Computed values

formula	symmetry	experimental value	functional	remark	heat of formation [eV/atom]
Bi4Se4IBr3	Cm	-	HSE06+D3(BJ)	-	-0.66
Al2MoVN4	P3m1	-	LDA	doubtful: it includes the strain energy of another functional's geometry	-1.16
Pd3In	Pmm2	Pd3In (I4/mmm): formation enthalpy = -212.6 kJ/mol (powder, 320 K, liquid-tin solution calorimetry)	PET-OMAD-S (machine-learned potential)	-	-0.37
cubic Co3NbS4	P-43m	-	r2SCAN	not the ground state	-0.61
AgZn2	P-3m1	-	LDA	doubtful: it includes the strain energy of another functional's geometry	0.00
cubic OSn4	Pm-3m	-	HSE06	-	-0.09
trigonal CdHgMn2Te4	P3m1	-	HSE06	not the ground state	-0.57
tetragonal Au2Cu2InSn	I4mm	-	r2SCAN	-	-0.11
orthorhombic CdS2SeZn2	Cmc21	-	PET-OMAD-S (machine-learned potential)	-	-0.72
orthorhombic CSi3	Pmmn	-	PBEsol	-	0.14
tetragonal Ga4TiV2	I4/mmm	-	HSE06	-	-0.38
monoclinic Ba4BrClP2	P2/m	-	GAM	-	-1.39
tetragonal AuSc2Zr2	I4/mmm	-	PBEsol	-	-0.33
A15 GaMo3	-	formation enthalpy = -66.4 kJ/mol (powder, high-temperature direct synthesis calorimetry)	PBEsol	-	-0.20
SrZn2Pd3	P6/mmm	-	vdW-DF2	-	-0.71
cubic AgCaP	F-43m	-	r2SCAN	-	-0.59